First-principles data

Experiment gives NaO3Os (Pnma) a band gap of 0.1 eV (extrapolated to 0 K, by optical conductivity). Calculations on monoclinic NaO₃Os (P2₁/m) with r2SCAN yield a calculated electronic band gap of 0.5 eV.

Calculations on Ag15InSn7TcSe8S16 (P1) with HSE06 yield a calculated electronic band gap of 0.9 eV.

Calculations on MgCd2ZnS4 (I-4) with DD-r²SCANH with spin-orbit coupling yield a calculated electronic band gap of 3.6 eV.

Calculations on orthorhombic LaNd₂O₇Ta (Pnma) with HSE06 (remark: 4f levels left out) yield a calculated electronic band gap of 5.2 eV.